Calculations on orthorhombic ordered SrZr$_{0.5}$Ti$_{0.5}$O$_3$ [Pmm2] (under 8 GPa pressure) with r2SCAN yield an electron band mass of 1.13 mₑ.
With PBEsol, we obtain for SnSi [P21] a mean bond length between the Sn site and its 4 nearest neighbours of 2.723 Å.
Calculations on orthorhombic PdPtSi$_2$ [Pmn2$_1$] (under biaxial strain of -1% in the (001) plane) with LDA yield a volume per atom of 14.4 Å³/atom.
With PET-OMAD-S (machine-learned potential), we obtain for orthorhombic Ti$_2$LaKO$_6$ [Amm2] (under biaxial strain of +1% in the (001) plane) a volume per atom of 12.2 Å³/atom.
Calculations on ZnSe [P6222] with PET-OMAD-S+D3(BJ) (machine-learned potential) yield a volume per atom of 19.4 Å³/atom. When ZnSe (F-43m) is measured, the volume is 22.55 Å³/atom (diffraction).
Calculations on monoclinic MgSr$_2$B$_2$Se$_6$ [C2/m] with PBEsol yield a volume per atom of 23.8 Å³/atom.
With PBEsol, we obtain for monoclinic hafnium oxide (remark: doubtful) a hole effective mass (harmonic mean over directions) of 2.614 mₑ.
With r²SCAN+D3(BJ)-ATM, we obtain for rhombohedral AsGaSe$_2$Te [R3m] (remark: doubtful: the gap is so narrow that the bands may be crossed or inverted) a calculated lowest direct bandgap of 0.911 eV.
With rev-vdW-DF2, we obtain for hexagonal ScB$_3$N$_4$ [P-6m2] (lattice fixed to that of AlB$_3$N$_4$) a calculated E$_g$ of 0.00 eV.
Calculations on CoPtB [Fmmm] with PBEsol yield a volumetric mass density of 13.96 g/cm^3, an average nearest-neighbor distance ⟨d$_{NN}$⟩ of 2.243 Å, an a-axis length of 4.675 Å, a lattice parameter b of 7.248 Å, a cell length c of 7.437 Å and a mean bond length between the Pt site and its 15 nearest neighbours of 2.624 Å.
With PET-OMat-S (machine-learned potential), we obtain for hexagonal InCuAgNi$_3$ [P-6m2] (remark: without LO-TO splitting) a highest Γ-point phonon frequency of 241 1/cm.
With PBEsol+D3, we obtain for spinel zinc gallate [Fd-3m] a VRH shear modulus G of 81.06 GPa, a VRH Young's modulus of 213.6 GPa, an elastic tensor component C$_{11}$ of 265.0 GPa, an elastic tensor component C$_{12}$ of 159.7 GPa and an elastic tensor component C$_{44}$ of 108.2 GPa. Experiment gives ZnGa2O4 (Fd-3m) a Young's modulus of 227 GPa (polycrystal).